Computed values

formula & lab value & functional & cell volume per atom [Å3/atom] \\
\hline
fcc copper & volume = 11.83 Å³/atom (diffraction) & r²SCAN & 11.6 \\